When gaseous TeO3⁺ (doublet, cation of: tellurium trioxide) is calculated with ωB97X-D3(BJ), the centre-to-ligand Te–O distance is 1.901 angstrom, the smallest O–Te–O bond angle is 95 deg and the largest O–Te–O bond angle is 99 deg. We ran r2SCAN on r2SCAN+rVV10 geometries on a surface N atom (bonded to 2 Si, and to C of the adsorbate; 0.4 Å below the adsorbate-free surface's top heavy atom) beside intact adsorbed CO on bare β-Si$_{3}$N$_{4}$ (0001) surface (θ = 0.67 nm⁻²) (remark: the surface is metastable, as it has a lower form; less sure, as electrons probably drifted into a level that the hole pulls down) and found that its Q$_{Bader}$ of N (final state, incl. core-hole charge) is -1.53 e. We ran r2SCAN-D4//ωB97X-D3(BJ) on gaseous SbBr2(NH2) (name: amidodibromoantimony) (remark: not checked against measurements) and found that its IE_v is 9.41 eV, its adiabatic ionization potential is 8.97 eV, its EA_vert is 0.40 eV, its adiabatic electron affinity E$_{ea}$ is 1.87 eV and its E(neutral) − E(anion) at the anion's equilibrium geometry is 2.84 eV. We ran HSE06 hybrid DFT on a H–Al defect pair (H$_{\mathrm{i}}$–Al$_{\mathrm{Si}}$) in α-quartz SiO$_{2}$ in P3$_{2}$21, #154 (charge -1, spin 1/2, about C1 symmetry, nucleus: Al with 4 O at 1.72 to 1.73 Å, part of the defect, 2.44 Å from the atom with the most spin) (remark: this charge is never the stable one; the isotropic part lacks core polarization) and found that its ²⁷Al isotropic hyperfine coupling constant is -6.69 MHz and its ²⁷Al dipolar hyperfine coupling b (A$_{∥}$ = a$_{iso}$ + 2b) is 0.86 MHz. We ran HSE06 on r2SCAN geometries on an O atom (bonded to 3 In; 3.03 Å from the defect) (the lower in coupling of 2 such) at an O vacancy (charge 0; the missing O was bonded to 4 In; nearest metals In at 1.6 Å, In at 1.8 Å, In at 2.2 Å, In at 2.5 Å and In at 3.6 Å) in In$_{2}$O$_{3}$ in the amorphous state (remark: such values missed their lab check; a learned potential made the glass) and found that its ¹⁷O quadrupolar coupling constant C_Q is 3.68 MHz. When filled Re3B-type V$_{3}$PN is calculated with r2SCAN meta-GGA (remark: not checked against measurements), the electron-phonon interaction constant lambda is 0.775, the λ$_{tr}$ (∥ a) is 0.904, the λ$_{tr}$ along the b axis is 0.746, the λ$_{tr}$ along the c axis is 0.762 and the logarithmic average phonon frequency ω$_{log}$ is 23.3 meV. In experiments on V3PN (Cmcm), the electron–phonon coupling constant is 0.55 (polycrystal, by McMillan's formula, McMillan formula from Tc and Debye temperature). We ran HSE06 hybrid DFT on C incorporated on the Ge sublattice in cristobalite-like GeSe$_{2}$ in I$\bar{4}$2d, #122 (remark: the carriers may be the host's own; the host's gap may be too narrow) and found that its (0/2−) transition level above the valence band is 2.16 eV and its (0/2−) transition level below the conduction band is 0.32 eV. When a substrate-free layer, 0.64 nm thick, parallel to the (110) plane of IrAl in Pm$\bar{3}$m, #221 (3 atomic planes, ordered array of 7.9 O adatoms per nm² on the upper surface, at 300 K, current flow in the [001] direction) is calculated with r2SCAN meta-GGA (remark: not checked against measurements), the width-normalised ballistic conductance for a chemical potential shift of -0.2 eV is 6.62 G₀/nm, the width-normalised ballistic conductance for a chemical potential shift of -0.1 eV is 7.17 G₀/nm, the width-normalised ballistic conductance for a chemical potential shift of +0.1 eV is 7.30 G₀/nm and the width-normalised ballistic conductance for a chemical potential shift of +0.2 eV is 7.28 G₀/nm. We ran a collision-limit estimate on r2SCAN-D4//PBE0-D3(BJ) on the gas-phase reaction YCp2(OtBu) → YCp2 + OtBu (remark: not checked against measurements) and found that its log10 of the upper limit to the high-pressure-limit rate constant (s⁻¹) at 200 °C is -32.7, its log10 of the upper limit to the high-pressure-limit rate constant (s⁻¹) at 300 °C is -23.6 and its log10 of the upper limit to the high-pressure-limit rate constant (s⁻¹) at 400 °C is -17.2. When BH$_{3}$ adsorbed on the clean NiAl(110) surface (molecular adsorbate, areal density 1.08 nm⁻²) is calculated with r2SCAN+rVV10 (remark: this method missed its lab check; counts from the monomer, though the vapour can be largely dimers), the adsorption energy (negative if bound) is -1.86 eV. When the splitting of adsorbed N$_{2}$ into 2 adsorbed nitrogen atoms on the molybdenum (110) surface carrying 12.5 NH species per square nanometer (slab cell with a surface area of 1.12 nm²) is calculated with rev-vdW-DF2 (remark: this method missed its lab check on clean surfaces' barriers; the layer rearranges into a higher form than its reference, and a lower one may exist), the E$_{TS}$ − E$_{IS}$, with the adsorbed reactant as initial state is 1.10 eV, the reverse barrier height, E$_{b}$,rev, from products at infinite separation on the surface is 2.94 eV, the apparent activation energy relative to the gas-phase reactant is 0.51 eV and the TS energy shift, covered minus clean surface, gas-referenced is 1.50 eV. When the reaction Si-Si + H2O → Si-OH + H-Si of one molecule with one Si-Si bond in Si-rich a-SiN:H with 13 at.% H (Si$_{52}$N$_{56}$H$_{16}$ model) (attack at Si bearing 2 N and 2 Si, leaving Si bearing 1 N and 3 Si at 109°, 112° and 126° to the reacting bond, one 2.6 Å bond chosen for low transition-state energy) is calculated with transition-state theory on r2SCAN+rVV10 (remark: not checked against measurements; the glass is a bond-switching model; may be several orders of magnitude too high; no tunnelling or back reaction), the log10(k/s⁻¹) at 25 °C, with the molecule already next to the bond is -0.9 and the log10 of the number of reactions per bond per second at 25 °C when equilibrated with the gas at 1 bar is -0.9. When the reaction cyclo[CCH(O)CH2CH2CHCHCH2CH2]* + O* → cyclo[CCH(O)CH2CH2CCHCH2CH2]* + OH* on Ir(111) is calculated with harmonic transition-state theory on r2SCAN+rVV10//rev-vdW-DF2 (remark: the same calculation in rev-vdW-DF2 missed its lab check on barriers), the log10 of the forward rate constant in s⁻¹ at 200 °C, per site at unit coverages is -1.9, the log10 of the forward rate constant in s⁻¹ at 300 °C, per site at unit coverages is 0.8, the log10 of the forward rate constant in s⁻¹ at 400 °C, per site at unit coverages is 2.7 and the log10 of the reverse rate coefficient in s⁻¹ per surface site at 300 °C, for unit coverages of the reacting species is -1.7. When electron-impact cracking of TaClBr$_{3}$ gas to TaClBr$_{2}$⁺ + Br + 2e⁻ is calculated with B2GP-PLYP-D3(BJ)//ωB97X-D3(BJ) (remark: not checked against measurements), the thermodynamic threshold energy at 0 K is 11.14 eV. We ran r2SCAN-D4/SMD//B3LYP-D4 on Si-Si bond cleavage in SiH(OH)$_{2}$-SiH$_{3}$ (a cluster model of silicon) by OH⁻ in aqueous solution (3 additional explicit H₂O, etchant at 1 mol L⁻¹, associative reaction path) (remark: this method missed its lab check) and found that its ΔG of the reactant complex vs. separated reactants (25 °C) is -18.7 kJ mol⁻¹, its Gibbs energy of activation for TS1 measured from the separated reactants (Si-O formation and H transfer, 25 °C) is 23.9 kJ mol⁻¹, its ΔG for forming the first intermediate, an adduct, from the separate reactants at 25 °C is 3.3 kJ mol⁻¹, its G(TS2) − G(separated reactants) for the Si–Si bond-breaking step at 25 °C is 11.9 kJ mol⁻¹, its Gibbs free energy change at 25 °C from the separated reactants to the second intermediate, with the bond broken and a new group bonded to the central atom is -29.3 kJ mol⁻¹ and its ΔG‡ for H transfer via TS3 measured from the separated reactants at 25 °C is -31.7 kJ mol⁻¹. When an O atom (bonded to 2 Ga and 1 Zn; 3.91 Å from the defect) at an O vacancy holding one H (charge -1; as H on metal; the missing O was bonded to 1 Ga and 3 Zn; nearest metals Ga at 1.6 Å, Zn at 1.6 Å, Ga at 2.0 Å, Ga at 3.2 Å and Ga at 3.3 Å) in In-Ga-Zn oxide (amorphous, 1:3:2 metal atomic ratio) is calculated with LAK on r2SCAN geometries (remark: such values missed their lab check; a learned potential made the glass; it may ionize in a larger cell; metals trap two of the electrons, and in HSE06 such forms are almost never as stable as charge +1), the ¹⁷O quadrupolar coupling constant C_Q is 5.58 MHz. When a C atom (bonded to 3 H and Ga; C-Ga 1.97 Å) of intact adsorbed GaMe3 on hydroxylated ($\bar{1}$11) surface of monoclinic HfO$_{2}$ with 2.3 terminal and 2.3 bridging OH groups per nm² (θ = 0.76 nm⁻²) is calculated with r2SCAN on r2SCAN+rVV10 geometries, the initial-state Bader charge of C (no core hole) is -0.39 e, the Q$_{Bader}$ of C (final state, incl. core-hole charge) is -1.21 e and the extra electrons in the adsorbate's Bader volumes with the core hole relative to the ground state (overestimate of charge transfer) is 0.11. When SrTiO$_{3}$ in its perovskite form (I4cm phase, (001) film, biaxial strain of -3%, a ≤ b in pseudocubic notation) is calculated with PBEsol on r2SCAN+rVV10 geometries (remark: not checked against measurements), the ⟨Z*$_{aa}$⟩ of Sr is 2.49 e, the average Z*$_{bb}$(Sr) is 2.49 e, the average c-axis Born charge of strontium is 2.66 e, the ⟨Z*$_{aa}$⟩ of Ti is 7.17 e, the average Z*$_{bb}$(Ti) is 7.17 e and the average c-axis Born charge of titanium is 5.65 e. We ran PBEsol on r2SCAN+rVV10 geometries on Gd in place of Hf at the 180° domain wall on (100) in polar orthorhombic (Pca21) HfO2 (with the tetragonal pattern reversed and the polar layers in register, charge -1, defect at (0, 0, 0) of the non-polar parent's cell, one defect per 51 Å² of wall, wall moving with oxygen crossing the cation plane) (remark: not checked against measurements; uncorrected for its images' field, which can attract the wall) and found that its E$_{a}$ for the wall step through the defect, easier direction is 0.032 eV, its activation energy for the domain wall to step through the defect (harder direction) is 0.227 eV, its maximum cumulative energy rise as the domain wall passes the defect, easier direction is 0.326 eV and its highest overall energy barrier for domain-wall motion past the defect in the harder direction is 0.332 eV. We ran RPBE on PBEsol geometries on substitutional Zn on the W site at the 1/2⟨111⟩ screw dislocation in W in Im$\bar{3}$m, #229 (dislocation with b = 1/2⟨111⟩ lying along ⟨111⟩, defect–image distance 8.2 Å along the line) (remark: the same calculation in r2SCAN missed its lab check) and found that its binding energy to the dislocation (positive = attractive) is 0.69 eV. When the reaction Ga* + 3 HCl(g) + PMe3(g) → Ga vacancy holding 3 H + GaCl3(PMe3)(g) at a top Ga atom (originally bonded to 3 O) on clean β-Ga$_{2}$O$_{3}$(010) surface (1.37 nm² slab cell) is calculated with RPBE//r2SCAN+rVV10 (remark: not checked against measurements; the surface is metastable, as it has a lower form), the ΔE$_{overall}$ per atom removed is -5.10 eV. We ran transition-state theory on ωB97M-V//r2SCAN+rVV10 on MoO2Cl2 adsorbed on a full inhibitor layer of methanesulfonic acid (bound by MeSO3H + OH* → CH3SO3* + H2O; 3.6 per nm²) on amorphous Al$_{2}$O$_{3}$ with 7.2×10¹⁴ OH/cm² (in-plane cell area 1.11 nm²) (remark: not checked against measurements; one patch of a glass that a learned potential made; the slab has a lower form; with estimated vibrations) and found that its k$_{B}$ T² d ln k$_{des}$/dT for molecular desorption at 400 °C is 0.83 eV, its log10 of the first-order rate constant for molecular desorption in s⁻¹ at 250 °C is 9.2, its log10 of the first-order rate constant for molecular desorption in s⁻¹ at 400 °C is 11.0 and its log10 of the first-order rate constant for molecular desorption in s⁻¹ at 550 °C is 12.2. We ran r2SCAN + Kubo-Greenwood on PBEsol geometries on amorphous-phase Cu$_{20}$Si$_{80}$ (quenched from the melt, no thermal motion) (remark: this method missed its lab check on glasses; over 15% unsure, as the sampled cells differ; the cells have too few levels near the Fermi level for a sure extrapolation; the true value may be far higher, owing to localization; such Si-rich glasses come out far too low; not fully relaxed; a learned potential made the glass) and found that its residual (temperature-independent) part of the resistivity is 600 micro-ohm cm. We ran PBE0-D3(BJ)//ωB97X-D3(BJ) on electron-impact ion-pair formation from gas-phase SbCl$_{3}$(PH$_{3}$) giving SbCl$_{2}$(PH$_{3}$)⁺ and Cl⁻ (remark: not checked against measurements) and found that its thermodynamic threshold energy at 0 K is 6.60 eV. When CH3NH adsorbed on Ru(10-11) is calculated with rev-vdW-DF2, the adsorbate net charge from Bader charge analysis is -0.29 e, the adsorption-induced work function shift Δφ for a surface area of 0.93 nm² per adsorbate is -0.61 eV and the ω$_{max}$ of the adsorbate (harmonic) is 3341 cm-1. We ran rev-vdW-DF2 on CHNH_ad → CNH_ad + H_ad on PtSi (011) (Si-terminated, axes b < a < c) and found that its d$_{TS}$(C-H), breaking bond is 1.75 angstrom, its ν‡ (magnitude of the imaginary frequency, fixed slab) is 895 cm-1, its net charge on the adsorbate at the saddle point (Bader partitioning) is -0.84 e and its ZPVE correction to the forward barrier height is -0.21 eV. We ran r2SCAN meta-GGA on In on Zr's site in monoclinic ZrO2 in P21/c (charge -1) and found that its ⟨q$_{Bader}$⟩ over 2 O atoms at 2.1 Å from the defect centre is -1.28 e, its mean Bader charge on the 2 O atoms in the lower-valued of 2 groups at 2.2 Å from the defect centre is -1.34 e, its Bader charge of one O atom 2.2 Å from the defect center (higher value of the 2 types at that distance) is -1.29 e, its Bader partial charge q on one oxygen atom lying 2.3 Å from the defect center is -1.34 e, its Bader partial charge q on one oxygen atom lying 2.4 Å from the defect center is -1.34 e and its Bader partial charge q on one zirconium atom lying 3.3 Å from the defect center is 2.65 e. When Au incorporated on the Sn sublattice in alpha-SnO in P4/nmm, #129 is calculated with DD-RSH-CAM, the shortest Au–O separation, defect charge -1 is 2.94 angstrom, the displacement of Au from the lattice site in charge state -1 is 0.90 angstrom, the shortest Au–Sn separation, defect charge -2 is 3.01 angstrom and the displacement of Au from the lattice site in charge state -2 is 0.92 angstrom. We ran rev-vdW-DF2 on Au_5 on single-layer WSe$_{2}$ (lowest-lying isomer found, unreacted with the support) (remark: the same calculation in r2SCAN+rVV10 missed its lab check) and found that its energy released per atom when isolated adatoms aggregate into the cluster (positive if exothermic) is 1.20 eV, its dissociation energy for loss of one atom as an isolated adatom is 1.19 eV, its energy per atom above the bulk-metal reference is 1.31 eV, its per-atom atomization energy of the supported cluster, to free atoms and the bare surface is 2.06 eV and its binding energy relative to separate adsorbed clusters of 3 and 2 atoms (positive if bound) is 1.28 eV. We ran optB88-vdW//rev-vdW-DF2 on Al(C$_{2}$H$_{5}$)Cl$_{2}$(a) → Al(C$_{2}$H$_{5}$)Cl(a) + Cl(a) on the Al-terminated (110) face of Al$_{3}$Ta (remark: this method puts whole depositions too far uphill) and found that its energy change of the surface reaction, each species adsorbed on its own is 0.49 eV. We ran DD-r2SCAN on interstitial O in wurtzite GaN (N↑ − N↓ equivalent to 1 μB at q = -1 and 0 μB at q = -2, higher-lying local minimum at q = -2) (remark: one charge is never the lowest (negative U)) and found that its mass-weighted atomic displacement between the relaxed -1 and -2 charge states is 3.02 amu^½ Å and its largest shift in atomic position between the relaxed -1 and -2 charge states is 0.44 angstrom. We ran PBE0-D3(BJ)/SMD//B3LYP-D4 on Si–N bond cleavage by HF together with H$_{3}$O⁺ in the silicon nitride cluster model Si(NH$_{2}$)$_{3}$-NHSi(NH$_{2}$)$_{3}$ in aqueous solution (associative reaction path, 1 M etchant as a preformed complex, 3 added explicit waters) (remark: this method missed its lab check) and found that its ΔG of the reactant complex vs. separated reactants (25 °C) is -85.1 kJ mol⁻¹, its ΔG of TS1 for Si-F bond formation at 25 °C with respect to the separate reactants is -58.0 kJ mol⁻¹, its ΔG for forming the first intermediate, an adduct, from the separate reactants at 25 °C is -123.8 kJ mol⁻¹, its G(TS2) − G(separated reactants) for H transfer at 25 °C is -103.4 kJ mol⁻¹, its ΔG(IM2) relative to isolated reactants (adduct, T = 25 °C) is -138.3 kJ mol⁻¹ and its free-energy change at 25 °C on going from the isolated reactants to the third transition state (formation of the Si-O bond) is -82.3 kJ mol⁻¹.